Calculated properties

Calculations on Cs3ZnCl5 (I4/mcm, No. 140) (-1.5% axial strain in the [110] direction) with PBE (remark: doubtful) yield a hole effective mass m_h* harmonically averaged over directions of 2.168 m0. With r²SCAN+rVV10, we obtain for ordered AlP0.25As0.25Sb0.5 (Cm, No. 8) a m_e* of 0.34 m0. Calculations on WC-type niobium nitride (-1% axial strain in the [0001] direction) with LDA yield a lowest optical-branch frequency at the BZ center (negative for an imaginary mode) of 542.9 cm-1. Calculations on half-Heusler MnPdSb (F-43m) with PBE yield a mean atomic volume of 20.0 Å³/atom. Measurements on it find a volume of 20.16 Å³/atom (diffraction). Calculations on vanadium nitride (P6_3/mmc, No. 194) (-1% (0001) biaxial strain) with PBEsol yield a lowest optical-branch frequency at the BZ center (negative for an imaginary mode) of 268.3 cm-1. Calculations on Hf2ZrSnS8 (I-42m) with r²SCAN yield a formation energy of -1.30 eV per atom. Calculations on Cu5Sn3 (P-6m2) (on the lattice of Cu5Co3) with PBEsol yield an electronic DOS in a window of about ±0.2 eV centered on the Fermi energy of 0.262 states/eV per atom. With GFN1-xTB (tight binding), we obtain for ordered Bi2Se0.75Te0.25 (P3m1, No. 156) (remark: doubtful: it relaxed to a cell whose proportions differ from the given one's by over 8%) an elastic tensor component C11 of 75.19 GPa, an elastic tensor component C12 of 97.92 GPa, an elastic tensor component C13 of 80.78 GPa, an elastic tensor component C33 of 97.68 GPa and an elastic tensor component C44 of -120.5 GPa. With PBE+D3(BJ), we obtain for H2TaNbS6 (R3) an electronic DOS in a window of about ±0.2 eV centered on the Fermi energy of 0.239 states/eV per atom. Calculations on zirconium dioxide (P4_2/nmc, No. 137) (-3% (100) biaxial strain) with HSE06@PBE yield a calculated band gap E_g of 5.88 eV. Experimentally, unstrained ZrO2 (tetragonal, P42/nmc) has a band gap of 5.8 eV. With EAM (force field), we obtain for FePtNi6 (P4/mmm) (+1.5% uniaxial strain along [001], other dimensions held) an E(ε) − E(0) of 1.699 meV atom⁻¹ and a uniaxial stress (+ tensile, − compressive) of 3.210 GPa. With PBE, we obtain for Pb6SeS5 (C2/m) (+1.5% biaxial strain in the (010) plane, other dimensions held) an E(ε) − E(0) of 4.407 meV atom⁻¹ and a mean biaxial stress (tension positive) of 1.700 GPa. With MS2, we obtain for a 2D form of VAsBr (in the unit cell of TaAsBr) (remark: doubtful) a WF of 4.32 eV. Calculations on PtZrP2 (P4/nmm) with r²SCAN yield an electronic DOS in a window of about ±0.2 eV centered on the Fermi energy of 0.469 states/eV per atom. With LAK, we obtain for MgPb2Sn3S6 (P4/mmm) (remark: doubtful: so small a gap may close between the k-points) a calculated band gap E_g of 0.10 eV. Calculations on ordered Al0.125In0.125Ga0.75Sb (F-43m, No. 216) (+2% (110) biaxial strain) with PBE yield an E(ε) − E(0) of 6.711 meV atom⁻¹ and a mean biaxial stress (tension positive) of 1.786 GPa. With LDA, we obtain for TiSnNbS6 (P3m1) (+1% uniaxial strain along [11-20]) an electronic DOS in a window of about ±0.2 eV centered on the Fermi energy of 0.310 states/eV per atom. With PET-OMat-S (machine-learned potential), we obtain for PtNiCu6 (P4/mmm, No. 123) (+1.5% (001) biaxial strain) a mean atomic volume of 12.3 Å³/atom. With GFN1-xTB (tight binding), we obtain for Ga5AlAs6 (Cm) (+1% biaxial strain in the (001) plane) an E(ε) − E(0) of 1.375 meV atom⁻¹ and a mean biaxial stress (tension positive) of 0.935 GPa. With PBEsol, we obtain for Cd3SeTe2 (I-4m2, No. 119) (at 1.5 GPa) a volumetric change of -3.044 %. Calculations on marcasite-type iron diselenide with LDA+U (remark: without LO-TO splitting) yield a highest-frequency Γ mode without LO–TO splitting of 340 cm-1. With PBEsol, we obtain for xenotime-type scandium phosphate (-1% (001) biaxial strain) (remark: without LO-TO splitting) a highest-frequency Γ mode without LO–TO splitting of 1063 cm-1. Calculations on CoFe (Pm-3m, No. 221) with AM05 yield an electronic DOS in a window of about ±0.2 eV centered on the Fermi energy of 0.754 states/eV per atom, a ⟨v_F⟩ of 3.281 10⁵ m/s, a spin polarization ratio near the Fermi energy of -63.09 %, an arithmetic mean of the Voigt and Reuss shear moduli of 107.3 GPa, a Hill-averaged Young's modulus of 278.2 GPa and an elastic tensor component C11 of 311.1 GPa. With PBE, we obtain for anatase TiO2 (I41/amd) (remark: without LO-TO splitting) a highest-frequency Γ mode without LO–TO splitting of 603 cm-1. In experiments on it, the highest zone-centre phonon is 639 cm⁻¹ (anatase, powder, Raman). Calculations on a 2D form of arsenic tritelluride (+2.4% equibiaxial in-plane strain) with WC yield a m_e* of 0.10 m0. With PBE, we obtain for CsCl-type silver(I) fluoride (+2% (001) biaxial strain, out-of-plane dimension fixed) (remark: doubtful) an electronic DOS in a window of about ±0.2 eV centered on the Fermi energy of 0.108 states/eV per atom. With PBEsol, we obtain for ordered NiGe0.125Si0.875 (Cm, No. 8) (+0.8% (001) biaxial strain) (remark: doubtful) an E(ε) − E(0) of 1.292 meV atom⁻¹. Calculations on Ba2Co3O5 (Immm, No. 71) with PBE+U yield a largest local magnetic moment (spin contribution) of 2.580 μB. With PBE+D3(BJ), we obtain for AlB3N4 (Imm2, No. 44) (at 6 GPa) a m_e* of 0.45 m0. Calculations on La2RuMnO6 (Fm-3m, No. 225) with HSE06 yield a largest local magnetic moment (spin contribution) of 2.440 μB. Calculations on Cu2CdSnO4 (C2/m) (-2% biaxial strain in the (001) plane) with PBEsol yield a mean atomic volume of 13.7 Å³/atom. With PBEsol, we obtain for TiReS2Se2 (P-6m2, No. 187) (remark: doubtful: it includes the strain energy of another functional's geometry) a formation energy of -0.68 eV per atom.